crystal  space group  method  bulk modulus [GPa]  measured
cubanite (CuFe2S3)  -  DFT-r2SCAN  70  bulk modulus 55.3 GPa (orthorhombic cubanite, single crystal, 300 K, single-crystal X-ray compression)
La2MgZn6  #164  DFT-r2SCAN  60  -
La3Rh4Al2  #12  DFT-r2SCAN  96  -
Ca2GaAl7  #99  DFT-r2SCAN  62  -
Cu2Mn(PO4)2  #1  r2SCAN+U  85  -
Y2W2O7  #12  r2SCAN+U  194  -
RhPt2  #71  DFT-r2SCAN  246  -
Y2ScZrSb4  #10  r2SCAN+rVV10  76  -